DFT results

## wurtzite Si<sub>0.5</sub>Ge<sub>0.5</sub> in P6<sub>3</sub>mc, #186, +3.6% biaxial strain in the (0001) plane
SevenNet-l3i5 (machine-learned potential) results
volume: 23 Å³ per atom

## defect chalcopyrite CdGa2S4 in I-4
DFT (PBEsol) results
hole mass (harmonic mean over directions): 0.471 m_e
shear modulus (Hill average): 22.81 GPa
Young's modulus (Hill average): 57.78 GPa
elastic constant C11: 60.14 GPa
elastic constant C12: 27.10 GPa
lab value: hole mass = 0.59 m_e (single crystal, 10 K, analysis of measured exciton spectra)

## galena (PbS) in Fm-3m
DFT (PBE) results
volume: 27 Å³ per atom
lab value: volume = 25.98 Å³/atom (200 K, diffraction)

## hexagonal VB<sub>2</sub>
DFT (PBE) results
volume: 8 Å³ per atom
lab value: volume = 7.82 Å³/atom (diffraction)

## MoGeSi in Fdd2, #43
PW91 results
remark: doubtful
density of states within about 0.2 eV of the Fermi level: 0.232 states/eV per atom

## ordered Sc<sub>0.5</sub>Ga<sub>0.5</sub>N in P3m1, #156, +1.5% biaxial strain in the (0001) plane
HSE06 hybrid DFT results
calculated band gap: 3.1 eV

## B<sub>2</sub>NP in P3m1, #156
PET-OMat-S (machine-learned potential) results
remark: without LO-TO splitting
top optical phonon: 960 cm⁻¹

## CsCl-type MgPd in Pm-3m, -1% biaxial strain in the (001) plane
PET-OMAD-S (machine-learned potential) results
energy relative to the unstrained cell: -0.517 meV/atom
mean in-plane stress, positive in tension: 0.472 GPa